Calculated properties

With r2SCAN meta-GGA, we obtain for spinel Na$_{2}$WO$_{4}$ a volume of 13.4 Å^3/atom. In the lab, it shows a volume of 13.59 Å³/atom (298 K, diffraction).
Calculations on cubic Laves phase LaPt$_{2}$ with DFT (PBE) yield a volume of 20.2 Å^3/atom. In the lab, LaPt2 (Fd-3m) shows a volume of 19.63 Å³/atom (diffraction).